First-principles data

## KScZr2O6 (Amm2)
GGA-PBE results
directionally averaged hole effective mass (harmonic mean): 1.865 m_e

## cobalt(II) fluoride (P42/mnm)
GGA-PBEsol results
maximum local spin moment: 2.530 μB
measured: ordered moment 2.57 μB (for Co, at a low temperature)

## paraelectric antimony sulfoiodide (Pnma)
r2SCAN+rVV10 results
remark: doubtful
directionally averaged hole effective mass (harmonic mean): 0.608 m_e

## 2H-zinc sulfide
r2SCAN+D3(BJ) results
V/N: 19.2 Å3/atom
measured: volume 19.81 Å³/atom (diffraction)

## aluminum antimonide (P63/mmc)
GGA-PBEsol results
density of states within about 0.2 eV of the Fermi energy: 0.396 states/eV per atom
⟨vF⟩: 7.378 10⁵ m/s
energy relative to zinc blende: 120.6 meV atom⁻¹

## lead scandium tantalate (Pmm2)
GGA-PBE results
V/N: 14.2 Å3/atom

## LaScAl2O6 (P-3m1)
GGA-PBEsol results
calculated band gap: 3.55 eV

## Ga3Se2S, sheet, +3% biaxial strain in its plane
GGA-PBE results
E_vac − E_CBM: 4.50 eV

## ordered Ga0.5Al0.5P0.75As0.25 (Cm)
GGA-PBE results
directionally averaged hole effective mass (harmonic mean): 0.293 m_e

## ordered Sn0.5Si0.5O2 (Cmmm), (001) biaxial strain, ε = +3%
CHGNet 0.3.0 (machine-learned potential) results
V/N: 10.5 Å3/atom

## In3AsSb2 (I-4m2), (001) biaxial strain, ε = +1.5%
PET-MAD-S 1.6 (machine-learned potential) results
min. optical phonon freq. at Γ (imag. as negative): 42.47 cm^-1

## NbSTe, two-dimensional crystal
GGA-PBEsol results
remark: doubtful
work function φ: 5.04 eV